With PET-OMat-S (machine-learned potential), we obtain for orthorhombic Li₂TaNbO₆ (space group Amm2) (+0.5% (001) biaxial strain) a volume per atom of 14.5 Å3/atom. When LuPO4 (I41/amd) is measured, the formation enthalpy is -1956 kJ/mol (powder, 298.15 K, oxide-melt solution calorimetry). Calculations on tetragonal LuPO₄ (lutetium phosphate) (space group P4/nbm) with r2SCAN yield a heat of formation of -3.16 eV atom⁻¹. Calculations on tetragonal CaMgAu₂Sn (space group I-4m2) with r2SCAN yield a D_calc of 8.340 g/cm3, a ⟨dNN⟩ of 2.849 angstrom, an a of 4.332 angstrom, a cell parameter along the c axis of 12.24 angstrom and an average of the 16 shortest interatomic distances from the Ca site of 3.547 angstrom. Calculations on tetragonal Fe₂Pd₃Ag (space group P4/mmm) with PBEsol yield a magnetization M of 1.13 μB/atom. Calculations on trigonal PbCd₂SSe₂ (space group P3m1) with HSE06 yield a theoretical VBM–CBM gap of 0.92 eV. Calculations on tetragonal LiAgGa₂Te₄ (space group I-4) ([110] axis strained uniaxially by +1.2%) with PET-OMat-S (machine-learned potential) yield a wavenumber of the lowest-lying optical phonon at the Brillouin zone centre (negative if imaginary) of 36.77 cm⁻¹. With TM, we obtain for rocksalt indium nitride ([111] axis strained uniaxially by +0.5%) a N(E) within ~0.2 eV of EF of 0.019 states/eV per atom, an energy relative to the unstrained structure of 0.226 meV atom⁻¹ and a uniaxial stress (+ tensile, − compressive) of 1.399 GPa. With MACE-MPA-0 (machine-learned potential), we obtain for tetragonal Sr₂HfSe₄ (space group I4/mmm) (lattice parameters set to Ba₂HfSe₄ values) a wavenumber of the lowest-lying optical phonon at the Brillouin zone centre (negative if imaginary) of -41.29 cm⁻¹. With r2SCAN+D4, we obtain for rhombohedral NaAgBr₂ (space group R-3m) (remark: doubtful: it includes the strain energy of another functional's geometry) a heat of formation of -1.24 eV atom⁻¹. Calculations on ZrNb2ReS8 (space group P3m1) with r2SCAN+D3(BJ) (remark: doubtful: two programs disagree under rVV10) yield a N(E) within ~0.4 eV of EF of 0.432 states/eV per atom. Calculations on orthorhombic Ta₂Nb₂AsN₃ (space group Pmm2) with PBEsol yield a bulk modulus K of 285 GPa. Calculations on NbCr7 (space group I4/mmm) with HSE03 yield a N(E) within ~0.2 eV of EF of 0.478 states/eV per atom. With HSE06, we obtain for monoclinic GaAl₂B₂N₅ (space group Cm) (+1.8% [001]/[010] shear strain) a ⟨dNN⟩ of 1.677 angstrom, a minimum first-shell distance around B of 1.562 angstrom and a maximum distance from B to its first-shell neighbors of 1.726 angstrom. In the lab, unstrained Fe3Pt (cP4, Pm-3m) shows a = 3.76 Å. Calculations on L12 Fe₃Pt (-3% (111) biaxial strain) with r2SCAN yield an a of 3.717 angstrom, a D_calc of 11.76 g/cm3, a ⟨dNN⟩ of 2.568 angstrom, a minimum first-shell distance around Fe of 2.568 angstrom, a maximum distance from Fe to its first-shell neighbors of 2.687 angstrom and a lattice strain Δd/d0 of the (111) planes of 3.676 %. Calculations on AuPd2In3 (space group P4/mmm) with r2SCAN yield a D_calc of 11.42 g/cm3, a ⟨dNN⟩ of 2.858 angstrom, an a of 3.324 angstrom, a cell parameter along the c axis of 9.928 angstrom and an average of the 8 shortest interatomic distances from the Au site of 2.941 angstrom. With LDA, we obtain for cubic MgZrFe₄ (space group F-43m) a heat of formation of -0.24 eV atom⁻¹. With PBEsol+DMFT, we obtain for tetragonal Cr₄Ga (space group I4/m) a largest persistent d-electron local moment in the paramagnet of 0.177 Bohr magnetons, a max. instantaneous d moment of 1.957 Bohr magnetons and a quasiparticle mass renormalization of 1.293. Calculations on Na2MgI4 (space group I4/mmm) with r2SCAN (remark: doubtful: two programs disagree under PBEsol) yield a hole eff. mass (directional harmonic avg.) of 1.016 mₑ. In experiments on Si (Si-III (gamma), cubic, Ia-3), the density is 2.559 g/cm³ (metastable, after pressure release). In experiments on unstrained Si (Ia-3), a = 6.636 Å (powder). With r2SCAN, we obtain for cubic Si (silicon) (space group Ia-3) (-0.5% (111) biaxial strain) an a of 6.627 angstrom, a D_calc of 2.564 g/cm3, a ⟨dNN⟩ of 2.314 angstrom, a minimum first-shell distance around Si of 2.313 angstrom, a maximum distance from Si to its first-shell neighbors of 2.389 angstrom and a lattice strain Δd/d0 of the (111) planes of 0.232 %. Calculations on monoclinic V₃Zn₆Al₂Ga (space group C2/m) (-1.5% (001) biaxial strain) with PET-OMat-S (machine-learned potential) yield a volume per atom of 13.9 Å3/atom. With LDA, we obtain for tetragonal Ba₂In₂O₅ (barium indate) (space group P4/mmm) an elastic stiffness c33 of 137.7 GPa, an elastic stiffness c44 of 38.74 GPa and a ν (Hill average) of 0.366. With r2SCAN, we obtain for rhombohedral HfNiSi₄ (space group R-3m) (lattice parameters set to TiNiSi₄ values) a theoretical VBM–CBM gap of 0.00 eV. With PBEsol, we obtain for VTiSiC3 (space group P3m1) (at 3 GPa) a wavenumber of the lowest-lying optical phonon at the Brillouin zone centre (negative if imaginary) of 93.79 cm⁻¹. With HSEsol, we obtain for tetragonal Li₂Be₂PBi (space group P4mm) an average electron effective mass of 0.30 mₑ. Calculations on tetragonal MgZn₂S₂Se (space group I-4m2) with PBEsol yield a heat of formation of -0.95 eV atom⁻¹. Calculations on tetragonal Na₂CuAsSe₄ (space group I-42m) with r2SCAN yield a hole eff. mass (directional harmonic avg.) of 1.521 mₑ. Calculations on CsLaTe2 (space group R3m) with MACE-MPA-0+D3(BJ) (machine-learned potential) yield an elastic stiffness c44 of 14.47 GPa, a ν (Hill average) of 0.270, a polycrystalline longitudinal sound velocity of 2.988 km s⁻¹, a S-wave velocity of the polycrystalline material of 1.678 km s⁻¹ and a Debye temperature from elastic constants of 159.1 K. Calculations on Rb3NaAuICl2 (space group Pm) (+1.5% shear strain between [100] and [010]) with PET-OMAD-S (machine-learned potential) yield an energy relative to the unstrained structure of 0.153 meV atom⁻¹ and a shear component of the stress tensor of 0.091 GPa. Calculations on ScZrN2 (space group P4/mmm) (-1.5% uniaxial strain along [110]) with optB88-vdW (remark: without LO-TO splitting) yield a highest Γ-point phonon frequency of 535 cm⁻¹. Calculations on monoclinic Sr₂CdO₂Br₂ (space group C2/m) with HSE06 (remark: doubtful: it includes the strain energy of another functional's geometry) yield a heat of formation of -2.17 eV atom⁻¹. Calculations on monoclinic Zn₂Ge₂P₃Sb (space group C2) with HSE06 yield a theoretical Eg (direct) of 1.443 eV. With HISS, we obtain for CuAgSe4O10 (space group P-1) a magnetization M of 0.00 μB/atom.